Simulation summary

| Crystal | Symmetry | System | lab value | Functional | Remark | Result |
|---|---|---|---|---|---|---|
| 1T-HfSe$_{2}$ | - | two-dimensional (2D) nanosheet, 1-layer | - | LDA+SOC | - | electron affinity 5.2 eV |
| L12 Fe$_{3}$Ni | - | - | - | PET-OMat-S (machine-learned potential) | doubtful: the cell and its end members may not have kept one structure | energy of mixing from Ni and Fe in the Fm-3m structure -29.41 meV/atom |
| In2Ga2SeSTe2 | - | sheet | - | rSCAN | doubtful | ionization potential 5.7 eV |
| C1 Si3 | Imm2 | (110) surface plane, film thickness 9.7 Å | - | DFT-LDA | doubtful: it includes the strain energy of another functional's geometry | surface energy 1.7 J/m² |
| Ge3 Sn1 | Cm | - | - | DFT (PBE) | - | lattice constant a 7.345 Å; lattice constant b 4.240 Å; lattice constant c 7.356 Å; density 5.175 g/cm³; mean distance to the nearest neighbour 2.547 Å; mean distance from Ge to its 4 nearest neighbours 2.583 Å |
| TiSnS3Se | P3m1 | As substituting for Se, 1 in 4 | - | PBE0 | doubtful: the step to a band edge, which was taken from another method's bands, may not hold here | calculated gap between filled and empty levels 0.000 eV |
| Ge1 Si1 | Cm | neutral Si on the Ge site (Si$_\text{Ge}$) (site 1 of 6), 36-atom supercell | Si0.5Ge0.5 (alloy, amorphous): optical gap 1.45 eV (film, hydrogenated a-Si,Ge:H, about 50 at.% Ge, glow discharge, Tauc plot) | HSE06@PBE | - | calculated widest gap near the Fermi level 0.714 eV; calculated gap between filled and empty levels 0.714 eV |
| Nb1 S2 Te2 W1 | P$\bar{6}$m2 | - | - | rev-vdW-DF2 | - | elastic constant C33 52.13 GPa; elastic constant C44 15.10 GPa; Poisson's ratio (Hill average) 0.353 |
| InAl2As3 | Imm2 | (010) surface, 6.2 Å film | - | HSEsol | - | electron affinity 4.9 eV |
| β-Ga$_{2}$O$_{3}$ | C2/m | (100) surface plane, film thickness 11.9 Å | - | PBE+D3(BJ) | - | ionization potential 7.2 eV |
| Mo1 S1 Se7 W3 | P3m1 | neutral W vacancy (V$_\text{W}$) (site 1 of 3), pure-element reservoirs, 36-atom supercell | - | r²SCAN+D3(BJ) | - | defect formation energy 5.1 eV |
| Al1 Ga1 N1 P1 | R3m | - | - | DFT (PBE) | - | elastic constant C44 52.62 GPa |
| ScAlNb2O8 | C222 | - | - | HSE06 hybrid DFT | doubtful: it includes the strain energy of another functional's geometry | energy of mixing from AlNbO4 and ScNbO4 in the I-4m2 structure 15.11 meV/atom |
| S2 Se1 Sn2 Te1 | P3m1 | neutral Sn on the Te site (Sn$_\text{Te}$), -0.75% biaxial strain in the (0001) plane of the ordered structure, 24-atom supercell | - | optB88-vdW | - | density of states within about 0.4 eV of the Fermi level 0.324 states/eV per atom |
| Se2 Ta1 | P6$_{3}$/mmc | two-dimensional (2D) nanosheet, 1-layer | - | WC | doubtful: it includes the strain energy of another functional's geometry | cleavage energy 0.1 J/m² |
| Al1 As2 Ga1 In4 Sb4 | Cm | - | - | PET-OMat-S (machine-learned potential) | - | energy of formation -0.2 eV per atom |
| Hf1 O6 Ru1 Sr2 | I4/m | neutral O vacancy (V$_\text{O}$) (6-fold site), pure-element reservoirs, 30-atom supercell | - | MACE-MPA-0 (machine-learned potential) | - | defect formation energy 4.6 eV |
| C14 TaMn$_{2}$ | - | (10$\bar{1}$0) surface plane, film thickness 4.1 Å | - | PET-OMat-S (machine-learned potential) | - | surface energy 3.1 J/m² |
| Mo1 Se1 Te1 | P6$_{3}$mc | - | - | DFT-LDA | - | elastic constant C13 14.89 GPa; elastic constant C33 55.15 GPa; elastic constant C44 20.82 GPa; Poisson's ratio (Hill average) 0.209 |
| Bi5SbSeTe5 | P3m1 | neutral Sb interstitial, 36-atom cell, from the pure elements | - | PBE+D3(BJ) | - | defect formation energy 2.2 eV |
| Cs2TeSe2 | Cmc21 | - | - | revPBE | - | hole mass (harmonic mean over directions) 1.742 m_e |
| W | Im-3m | (110) surface, 11.2 Å film | W (bcc, Im-3m): mean surface energy 2.8 J/m² | r2SCAN meta-GGA | doubtful: it includes the strain energy of another functional's geometry | surface energy 3.5 J/m² |
| Co | Fm$\bar{3}$m | - | volume 11.13 Å³/atom (diffraction) | DFT (PBE) | - | volume 11 Å³ per atom |
| Ag3 Pt1 | Pm$\bar{3}$m | (111) surface plane, film thickness 6.9 Å | - | DFT (PBE) | doubtful: it includes the strain energy of another functional's geometry | surface energy 0.8 J/m² |